DFT results

HSE06 hybrid DFT run on triclinic ordered Cd0.5Hg0.5InF5 in P-1 finished: calculated smallest direct gap = 4.195 eV
HSE06 hybrid DFT run on GaAl3B2P6 in P3m1, on the lattice of GaAl3B2As6 finished: calculated smallest direct gap = 1.477 eV
GW (G₀W₀@r²SCAN) run on rhombohedral Br1 F1 Tl2 in R-3m, cell parameters taken from Cs2FBr finished: calculated smallest direct gap = 4.421 eV
HSE06 hybrid DFT run on tetragonal ordered Mg0.5Hg0.5Se in I-42d finished: calculated smallest direct gap = 1.642 eV
B3LYP run on tetragonal ordered In0.75Ga0.25N in I-42m, (001) plane strained biaxially by +3% finished: calculated smallest direct gap = 1.099 eV
vdW-DF2 run on hexagonal F5 P1 in P6_3/mmc, at 0.5 gigapascals finished: calculated smallest direct gap = 6.804 eV
HSE06 hybrid DFT run on CdGa2O4 in P-42m, +2.4% biaxial strain in the (001) plane, other dimensions held finished: calculated smallest direct gap = 2.983 eV; vs lab value: unstrained CdGa2O4 (Fd-3m): band gap 3.5 eV (powder, diffuse reflectance)
DFT (PBEsol) run on MgNb2O6 in C2/m finished: calculated smallest direct gap = 3.943 eV; vs lab value: MgNb2O6 (Pbcn): optical gap 4.2 eV (single crystal, 15 K, optical absorption edge)